Calculated properties

## InGaAl2N4 (space group I-4)
mBJ results
computed VBM–CBM gap: 3.12 eV

## rock-salt TaC (space group Fm-3m), at 8 GPa
DFT-PBE results
computed VBM–CBM gap: 0.00 eV

## cubic K2SiF6 (space group Fm-3m), at 12 GPa
optB86b-vdW results
computed VBM–CBM gap: 8.85 eV
experiment: K2SiF6 (Fm-3m) at ambient pressure: optical gap = 9.6 eV (powder, 7.3 K, exciton peak in synchrotron VUV luminescence excitation spectrum)

## Al₂As₂GaSb (space group I-4m2)
DFT (r2SCAN) results
computed VBM–CBM gap: 1.33 eV

## AlAs₂B (space group R3m), ε_biax = -0.8% in the (0001) plane
GLLB-SC results
computed VBM–CBM gap: 0.79 eV

## wurtzite AlN (space group P63mc), at 5 GPa
GW (G0W0 from PBE) results
computed VBM–CBM gap: 6.03 eV
experiment: AlN (P63mc) at ambient pressure: band gap = 6.1 eV

## HfSSi (space group P4/nmm)
DFT (r2SCAN) results
computed VBM–CBM gap: 0.00 eV
experiment: band gap = 0 eV (PbFCl-type tetragonal, metallic, no gap)

## ordered Ge₀.₅Si₀.₅C (space group P-6m2), sheared by +1.5% between the [11-20] and [0001] axes
PBE+D3(BJ) results
computed VBM–CBM gap: 1.32 eV

## Mo2AsB (space group P-6m2)
PBEsol+SOC results
computed VBM–CBM gap: 0.00 eV

## N₄NbTi₃ (space group Pm-3m)
DFT-PBE results
computed VBM–CBM gap: 0.00 eV

## tetragonal lanthanum dicarbide, ε_biax = +2.4% in the (001) plane
DFT (r2SCAN) results
computed VBM–CBM gap: 0.00 eV
experiment: unstrained LaC2 (tI6 (CaC2 type), I4/mmm): band gap = 0 eV (a metal, no gap)

## InB2N2P (space group P3m1)
r2SCAN0 results
computed VBM–CBM gap: 2.09 eV

## IrMo (space group P-3m1)
LDA (VWN) results
computed VBM–CBM gap: 0.00 eV
experiment: IrMo (Pmma): band gap = 0 eV (a metal, no gap)

## YScN2 (space group P3m1)
DFT-PBE results
computed VBM–CBM gap: 1.30 eV

## CaAl2Si2-type BaMg2As2 (space group P-3m1)
DFT-PBE results
computed VBM–CBM gap: 1.12 eV

## ordered Sn₀.₅Ge₀.₅O₂ (space group Cmmm)
PBE0@PBE results
computed VBM–CBM gap: 3.51 eV

## Al2BP3 (space group I-4m2), -0.5% uniaxial strain along [100]
DFT-PBEsol results
computed VBM–CBM gap: 0.69 eV

## BeSeTeZn (space group P3m1)
HSE06@PBE results
computed VBM–CBM gap: 2.20 eV

## Pt3Ga (space group I4/mcm)
DFT (LDA) results
computed VBM–CBM gap: 0.00 eV

## rock-salt cesium fluoride (space group Fm-3m), ε_biax = -2% in the (001) plane
HSE06@PBE results
computed VBM–CBM gap: 7.45 eV
experiment: unstrained CsF (Fm-3m): band gap = 10.0 eV

## LiI (space group Fm-3m), +0.75% biaxial strain in the (001) plane
DFT-PBEsol results
computed VBM–CBM gap: 4.28 eV
experiment: unstrained LiI (NaCl structure, Fm-3m): band gap = 6.1 eV

## CaSn2Sb2 (space group P-3m1), on the lattice of CaZn2Sb2
rev-vdW-DF2 results
computed VBM–CBM gap: 0.00 eV

## B3 zinc oxide, uniaxially strained by -3% along [111]
GW (G0W0 from PBE) results
computed VBM–CBM gap: 1.78 eV
experiment: unstrained ZnO (zinc blende, F-43m): band gap = 3.27 eV

## As₂OSi₂ (space group Cmc2₁)
revPBE results
computed VBM–CBM gap: 1.15 eV

## N₂NaNb (space group R-3m)
DFT-PBEsol results
computed VBM–CBM gap: 1.01 eV

## Cd2ZnSeTe2 (space group I-4m2)
B3LYP results
computed VBM–CBM gap: 1.80 eV

## 2H-tin disulfide (space group P-3m1), ε_biax = +1% in the (0001) plane
r2SCAN+D3(BJ) results
computed VBM–CBM gap: 1.63 eV
experiment: unstrained SnS2 (P-3m1): band gap = 2.2 eV (298 K, direct)

## lithium fluoride (LiF)
DFT-PBEsol results
computed VBM–CBM gap: 9.09 eV
experiment: band gap = 13.6 eV (direct)

## AlMo₂N (space group P6₃/mmc)
PW91 results
computed VBM–CBM gap: 0.00 eV

## BaCd2P2 (space group P-3m1)
DFT-PBEsol results
computed VBM–CBM gap: 0.70 eV
experiment: band gap = 1.46 eV (powder, photoluminescence)

## zinc-blende aluminum phosphide (space group F-43m), ε_biax = +2% in the (001) plane
DFT (r2SCAN) results
computed VBM–CBM gap: 1.70 eV
experiment: unstrained AlP (F-43m): band gap = 2.45 eV (300 K, indirect absorption edge)

## 2H-silicon, ε_biax = +3% in the (0001) plane
SCAN results
computed VBM–CBM gap: 0.62 eV
experiment: unstrained Si (4H, P63/mmc): optical gap = 1.2 eV (single crystal)